Simulation summary

| formula | space group | system | functional | result | experiment |
|---|---|---|---|---|---|
| LiPd2Si | Fm-3m, no. 225 | - | r2SCAN | formation energy per atom -0.68 eV atom⁻¹ | - |
| Ni2Ga3 | P-3m1, no. 164 | - | r2SCAN | modulus of rigidity 76.8 GPa; E 196 GPa | - |
| CsThBrCl3F | Pnma, no. 62 | - | r²SCAN+rVV10 | average volume per atom 36.3 Å^3/atom | - |
| LiGaH4 | Cmcm, no. 63 | - | derived from the RPA on formation and cohesion (on PBEsol's orbitals) | RPA formation energy per H atom -0.17 eV | - |
| MnAl2 | I4/mmm, no. 139 | nonmagnetic calculation | r2SCAN | ρ_calc 4.66 g/cm³; crystal binding energy relative to isolated atoms 3.53 eV atom⁻¹; DOS at the Fermi level 2.237 per eV per atom | - |
| Lu2O2IBr | Pmma, no. 51 | - | HSEsol | calculated smallest valence-to-conduction band separation at the same k-point 5.09 eV; calculated band gap with SOC 4.80 eV; ρ_calc 7.40 g/cm³; decomposition energy (negative if stable) 2 meV per atom | - |
| jacobsite (MnFe2O4) | - | - | PBE | site magnetic moment (max.) 3.61 μ_B; saturation magnetisation μ_0M_s 0.77 T; absolute spin polarisation at the Fermi level 100 %; energy of the lowest non-ferromagnetic order relative to the ferromagnetic state -345 meV per magnetic atom | ordered moment = 4.6 μB (spinel, for Mn, 4.2 K, tetrahedral A site, neutron diffraction), saturation magnetisation = 0.515 T (spinel, 290 K) |
| VP2O7 | C2/c, no. 15 | - | PBE | ρ_calc 2.83 g/cm³; decomposition energy (negative if stable) 19 meV per atom; crystal binding energy relative to isolated atoms 5.60 eV atom⁻¹ | - |
| AgHgVO4 | Imma, no. 74 | - | r²SCAN+U | average volume per atom 14.4 Å^3/atom | AgHgVO4 (C2): volume = 14.04 Å³/atom (293 K, diffraction) |
| NaGaCr2O8 | C2/m, no. 12 | - | HSE06 | calculated smallest valence-to-conduction band separation at the same k-point 3.69 eV | - |
| Ba2SrWO6 | F-43m | - | r2SCAN | total magnetic moment per atom 0.00 μ_B/atom | - |
| Ba6Co5NbO17 | P-42m | - | r²SCAN+U | site magnetic moment (max.) 2.92 μ_B; saturation magnetisation μ_0M_s 0.00 T; absolute spin polarisation at the Fermi level 0.0 %; energy of the lowest non-ferromagnetic order relative to the ferromagnetic state -58 meV per magnetic atom | - |